When LaCu2 (P6/mmm) (at 7.5 GPa) is calculated with PBEsol, the unit-cell edge length a is 4.205 Å, the lattice constant c is 3.550 Å, the mass density is 8.125 g/cm³, the mean NN distance is 2.621 Å, the shortest Cu–X distance (X in the first shell) is 2.428 Å and the maximum first-shell Cu–neighbour separation r_max is 2.428 Å. Experiment gives LaCu2 (AlB2 type, P6/mmm) at ambient pressure a = 4.346, c = 3.807 Å (X-ray powder diffraction).
When antifluorite Na₂Te ((001) in-plane biaxial strain of -2.4%) is calculated with GLLB-SC, the electron band mass is 0.27 m_e.
When β-tin Si (I41/amd) is calculated with PBEsol, the e-ph resistivity at 300 K (I ∥ ab) is 5.383 μΩ-cm, the c-axis electron-phonon resistivity at 300 K is 6.946 μΩ-cm, the electron-phonon mass enhancement parameter λ is 0.675 and the electronic mean free path ℓ at 300 K is 12.41 nm.
We ran PBE+D3(BJ) on rhombohedral Al₂NP (#160) ((0001) in-plane biaxial strain of -2.4%) and found that its bulk modulus K is 124 GPa.
When cubic TiRuAl₂ (#216) is calculated with PBEsol, the lowest Γ-point phonon frequency excluding acoustic modes (imaginary reported as negative) is 188.3 1/cm.
When rhombohedral BeZnSe₂ (#160) (ε_biax = +1.5% in the (0001) plane, all other strains zero) is calculated with PET-OMAD-S (machine-learned potential), the E(ε) − E(0) is 4.370 meV per atom and the average of the two in-plane principal stresses (tension taken as positive) is 2.312 GPa.
When Ru2RhPt (P4mm) is calculated with PBEsol, the E_f is 0.00 eV/atom.
We ran r2SCAN on Heusler LiNi₂Ge and found that its average DOS within approximately ±0.2 eV of the Fermi level is 0.622 states/eV per atom, its mean carrier speed at the Fermi energy is 4.832 10⁵ m/s, its VRH shear modulus G is 44.44 GPa, its E_VRH is 121.4 GPa, its elastic stiffness c11 is 162.5 GPa and its elastic stiffness c12 is 145.4 GPa.
When Zn4S3O (P-43m) is calculated with PET-OMAD-S (machine-learned potential), the VRH shear modulus G is 34.25 GPa, the E_VRH is 90.99 GPa, the maximum zone-centre phonon frequency ω_max of the modelled cell is 394.4 1/cm, the enthalpy of mixing ΔH_mix from the F4̄3m end members ZnS and ZnO is 63.75 meV per atom, the νH is 0.329 and the aggregate compressional wave velocity VP is 5.441 km/s.
When tetragonal Pb₂ZnSe₂Te (#139) is calculated with r2SCAN, the calculated bandgap energy is 0.00 eV.
When B1 AgBr is calculated with PBEsol, the average volume per atom is 22.8 Å³/atom. As measured, it has a volume of 24.04 Å³/atom (diffraction).
We ran LDA on tetragonal Hg₂SeTe (#115) and found that its calculated bandgap energy is 0.00 eV.